- Ba2ZnSe3 (Pnma): HSE06 hybrid DFT theoretical minimum direct energy gap 2.65 eV
- PbSnTe2 (P4/mmm): HSE06 hybrid DFT theoretical minimum direct energy gap 0.28 eV
- Tl2BaO2 (R-3m): HSE06 hybrid DFT theoretical minimum direct energy gap 2.58 eV
- wurtz-stannite Li2CdSnS4: HSE06 hybrid DFT theoretical minimum direct energy gap 3.09 eV, calculated density 3.39 g/cm3, energy above the convex hull of competing phases -11 meV atom⁻¹ [expt.: band gap 3.26 eV (powder, diffuse reflectance)]
- BiZrO4 (P-1): HSE06 hybrid DFT theoretical minimum direct energy gap 2.11 eV, theoretical band gap with SOC 2.11 eV
- LiScO2 (R-3m): r2SCAN meta-GGA theoretical minimum direct energy gap 5.23 eV
- ordered Ga0.5Al0.5N (P3m1): HSE06 hybrid DFT theoretical minimum direct energy gap 4.21 eV, theoretical band gap with SOC 4.20 eV
- cobalt ludwigite (Co3O2(BO3)): r²SCANh theoretical minimum direct energy gap 2.34 eV, calculated density 5.45 g/cm3, energy above the convex hull of competing phases 33 meV atom⁻¹